First-principles data

According to r2SCAN+rVV10, LiVN$_2$ [I-42d, No. 122] has a formation energy per atom of -1.02 eV/atom.
At the DFT-r2SCAN level, MgInSn$_4$ [Pmmm, No. 47] shows a density ρ of 6.49 g/cc, a formation energy with respect to competing phases of 164 meV/atom, a cohesive energy per atom of 2.76 eV/atom and an electronic DOS g(E$_F$) of 0.47 per eV per atom.
According to phonons alone in PBEsol, at 300 K, ZrBeB [P63/mmc] has an electron mean free path at room temperature of 7.3 nm.
At the DFT-HSE06 level, Sb2As2Se5I2 [P2] shows a calculated bandgap of 1.43 eV.
According to DFT-r2SCAN, rock-salt tantalum(IV) carbide has an electrical resistivity of a square nanowire 8 nm wide at room temperature (r2SCAN) of 24.0 μΩ·cm.
According to DFT-r2SCAN, tetraboron carbide [Cm, No. 8] has a formation energy per atom of -0.13 eV/atom. When B4C (R-3m) is measured, the formation enthalpy is -73.6 kJ/mol.
According to r2SCAN+rVV10, Cu$_2$Au$_2$Sn$_5$ [R3m, No. 160] has a spectral width of the hyperbolic region of 0.00 eV, a metric chroma (C*) of 2, a lightness L* of 92, a color coordinate a* of -2, a b* component in CIE L*a*b* color space of -1 and a minimum principal-axis plasma energy ħω_p,min of 7.10 eV.
At the DFT-r2SCAN level, MgTaC$_2$O$_5$ [C2/m, No. 12] shows an ε$_{inf}$ of 3.50.
According to DFT-HSE06, Na$_2$Cd$_3$O$_4$ [Cm, No. 8] has a total magnetic moment per atom of 0.00 μB per atom.
According to rev-vdW-DF2, Ba$_2$Pt [P4$_2$/mnm, No. 136] has a V/N of 42.5 Å^3/atom.
At the DFT-HSE06 level, NaMgF3 [Cmcm] shows a calculated minimum direct energy gap of 9.26 eV.
According to r2SCAN+rVV10, averaged at 300 K, wolframite-type ScTaO4 [P2/c] has a mean hole effective mass m$_h$* of 3.464 m_e.
At the phonons alone in PBEsol, at 300 K level, InBi [P4/nmm] shows an electron mean free path at room temperature of 11.1 nm.
According to DFT-HSE06, Ba$_2$TaO$_3$N [Immm, No. 71] has a formation energy per atom of -2.52 eV/atom.
At the DFT-PBEsol level, Sr3Tl13 [Im-3m] (wavelength: 532, thickness: 10) shows a minimum principal-axis plasma energy ħω_p,min of 4.63 eV, an intermediate-to-maximum principal plasma frequency ratio of 1, a reflectance R at λ = 532 nm of 78 %, a LSPR quality factor −ε′/ε″ (λ = 532 nm) of 1.65, a lightness L* of 91 and a color coordinate a* of 1.
At the time-dependent r2SCAN level, Ac3Al2S7 [P63] shows a TDDFT principal electron energy-loss peak position of 24.2 eV.
At the r2SCAN+rVV10 level, LiTlHPO$_3$ [C2, No. 5] shows a calculated bandgap of 4.47 eV.
According to r2SCAN+rVV10, Pb5Al2Te8 [P-3m1] has a V/N of 34.1 Å^3/atom.
At the r2SCAN+rVV10 level, Ba$_2$OTe [P4/nmm, No. 129] shows a calculated bandgap of 2.10 eV. When it is measured, the optical gap is 3.0 eV (approximate value).
According to a learned potential, harmonic, on a structure that the potential relaxed and DFT didn't, MoO3·H2O [Cmc21] has a minimum optical mode frequency at Γ from a machine-learning force field (MLFF, imaginary modes negative) of -45 1/cm, a highest Γ-point phonon frequency without LO-TO splitting (machine-learning potential) of 3624 1/cm, a lowest cell-doubling zone-boundary phonon frequency (MLIP, imaginary modes shown as negative) of -44 1/cm, a most negative phonon frequency (MLIP, 0 if no imaginary modes) of -45 1/cm and a phonon ω$_{max}$ (MLIP) of 3674 1/cm.
At the DFT-PBEsol level, CoCuSi$_4$ [R-3m, No. 166] shows a formation energy per atom of -0.26 eV/atom.
At the DFT-r2SCAN level, YbCoSi$_3$ [I4mm, No. 107] shows an electrical resistivity of a square nanowire 8 nm wide at room temperature (r2SCAN) of 34.8 μΩ·cm.
According to DFT-r2SCAN, AcOsN$_2$ [P4/mmm, No. 123] has a density ρ of 12.08 g/cc, a formation energy with respect to competing phases of -68 meV/atom, a cohesive energy per atom of 6.12 eV/atom and an electronic DOS g(E$_F$) of 0.29 per eV per atom.
According to DFT-HSE06, silver orthothioarsenite [R3c, No. 161] has a calculated minimum direct energy gap of 2.47 eV. In the lab, it shows a smallest direct gap of 2.17 eV (optical absorption).
According to r2SCAN, averaged at 300 K, BaAg2GeS4 [I-42m] has a mean hole effective mass m$_h$* of 0.59 m_e.
At the DFT-HSE06 level, PSBr [Pbcm, No. 57] shows a calculated minimum direct energy gap of 3.22 eV.
At the r2SCAN, from the optical spectrum level, platinum digermanide [Fm-3m, No. 225] shows a Drude plasma frequency of 6.23 eV.
At the DFT-r2SCAN level, YRh$_3$Zn$_2$ [Cmmm, No. 65] shows a highest zone-centre vibrational wavenumber excluding the longitudinal-optical (LO) shift of 290 1/cm, a wavenumber of the softest optical phonon of 75 1/cm and a ν(Y) for oscillation in unison with its own images of 111 1/cm.
At the r2SCAN+rVV10 level, GaAlSb$_2$ [P3m1, No. 156] shows a density ρ of 4.90 g/cc, a formation energy with respect to competing phases of 13 meV/atom and a cohesive energy per atom of 3.30 eV/atom.
According to r2SCAN+rVV10, PbAlI5 [I-4] has a V/N of 41.4 Å^3/atom.
At the DFT-r2SCAN level, 2H-copper scandium oxide shows an ε$_{inf}$ of 5.50, a min ω$_{opt}$(Γ) of 52 1/cm and a highest zone-centre phonon wavenumber with the longitudinal-optical (LO) correction of 747 1/cm.
At the linear response in r2SCAN level, Pd$_2$CuH$_2$ [I4/mmm, No. 139] shows an electron-phonon mass enhancement parameter λ of 0.56.